Calculated properties

Formula  Space group  Case  Method  Remark  Result  expt.
CrPS₄  C2/m, #12  ferromagnetic  rev-vdW-DF2  -  V/N 19.9 A^3/atom  CrPS4 (C2): volume = 20.16 Å³/atom (diffraction)
beta-BiNbO₄  -  -  PBEsol  -  density 7.511 g/cm³; avg. NN distance rNN 1.982 angstrom; lattice parameter a 5.518 angstrom; b lattice parameter 7.638 angstrom; c lattice constant 7.851 angstrom; shortest interatomic distance involving Bi 2.197 angstrom  a = 5.538, b = 7.618, c = 7.932 Å (single crystal, single-crystal X-ray diffraction, on the paper's own axes); BiNbO4 (phase not stated): density = 7.297 g/cm³ (from XRD lattice parameters)
Cs₂PbGeI₆  Fm3̄m, #225  under biaxial strain of +2% in the (001) plane  PBEsol  -  me* 0.13 mₑ  -
TaNbMo4P6  Cm  -4.5% biaxial strain in the (100) plane, other dimensions held  r2SCAN  doubtful: the average over energy may be far from the value at the Fermi level itself, and can even change the other way  near-Fermi-level density of states (DOS, window half-width ≈ 0.4 eV) 0.381 states/eV per atom  -
LiCH₃O₃  Pna2₁, #33  under biaxial strain of -0.5% in the (001) plane  MACE-MPA-0+D3(BJ) (machine-learned potential)  without LO-TO splitting  maximum zone-center phonon frequency (no LO-TO splitting) 3418 cm-1  -
Na2TaNbO6  R3  -1% biaxial strain in the (0001) plane  HSE06@PBE  -  theoretical bandgap energy 4.78 eV  -
BaCuF₄  Cmc2₁, #36  -  PBEsol  -  near-Fermi-level density of states (DOS, window half-width ≈ 0.4 eV) 0.344 states/eV per atom  -
Mg2HgIn2Bi  Pm  -  PBEsol  -  V/N 24.4 A^3/atom  -